Q: What does MACE-MPA-0 (machine-learned potential) give for B2 RhAl (Pm3̄m, cubic)?
A: The cell volume per atom is 14 Å3/atom.

Q: What does PET-OMat-S (machine-learned potential) give for GeS₂ (I4̄2d, tetragonal) (+3% strain applied along the [110] axis)?
A: The cell volume per atom is 26 Å3/atom.
When unstrained GeS2 (I-42d) is measured, the volume is 22.88 Å³/atom (diffraction).

Q: What does PBEsol give for AuCuSn₂ (P3m1, trigonal) (-2.4% (0001) biaxial strain)?
A: The calculated electronic band gap is 0.0 eV.

Task: estimate the HSE03 result for an ultrathin sheet of ordered In₀.₇₅Ga₀.₂₅S.
Answer: calculated electronic band gap 2.7 eV

Q: What does LDA give for ZnAl2SiO6 (P-3m1)?
A: The average electron effective mass is 0.45 m₀.

Q: What does PBEsol give for IrCo₃ (Cmmm, orthorhombic) (+1.5% (001) biaxial strain)?
A: The a is 5.140 Å, the lattice constant b is 7.182 Å, the c is 2.540 Å, the calculated density is 13.07 g/cc, the mean NN distance is 2.540 Å and the shortest Ir–X distance (X in the first shell) is 2.540 Å.

Task: estimate the HSE06@PBE result for SnSi₂O₆ (C222, orthorhombic).
Answer: calculated electronic band gap 5.0 eV

Q: What does PBEsol give for GaAl₅Sb₆ (Pmm2, orthorhombic) (remark: doubtful)?
A: The ⟨ε∞⟩ is 13.02 and the direction-averaged n(0) is 3.608.

Q: What does MACE-MPA-0 (machine-learned potential) give for Mg₂ZrO₄ (Imma, orthorhombic) (+3% strain applied along the [010] axis)?
A: The energy difference ΔE with respect to the unstrained lattice is 7.191 meV/atom and the uniaxial stress σ (positive in tension) is 6.194 GPa.

Task: estimate the LDA result for LaYGeI₂ (R3m, rhombohedral) (+2% (0001) biaxial strain).
Answer: energy difference ΔE with respect to the unstrained lattice 6.357 meV/atom and average in-plane normal stress (+ tensile, − compressive) 1.526 GPa

Q: What does Tersoff (force field) give for moissanite-6H (SiC) (-1% (101̄0) biaxial strain)?
A: The energy difference ΔE with respect to the unstrained lattice is 3.562 meV/atom and the average in-plane normal stress (+ tensile, − compressive) is -5.602 GPa.

Q: What does PBE+rVV10L give for h-BN (-3% (0001) biaxial strain)?
A: The average electron effective mass is 0.60 m₀.

Q: What does PBEsol give for PbSiGe₂ (Ima2, orthorhombic) (Ima2 site ordering)?
A: The cell volume per atom is 26 Å3/atom.

Task: estimate the MACE-MPA-0 (machine-learned potential) result for SnPb₃C₂Ge₂ (Pmm2, orthorhombic) (remark: without LO-TO splitting).
Answer: highest optical phonon frequency at Γ 401 cm-1

Q: What does PBEsol give for Mn₂PCl (Cm, monoclinic) (+2.4% (001) biaxial strain)?
A: The a is 5.227 Å, the lattice constant b is 3.028 Å, the c is 7.599 Å, the calculated density is 4.868 g/cc, the mean NN distance is 2.248 Å and the shortest P–X distance (X in the first shell) is 2.204 Å.

Q: What does LDA give for AgGaO₂ (I4̄2d, tetragonal) (remark: doubtful)?
A: The density of states N(E) averaged over approximately EF ± 0.2 eV is 0.041 states/eV per atom.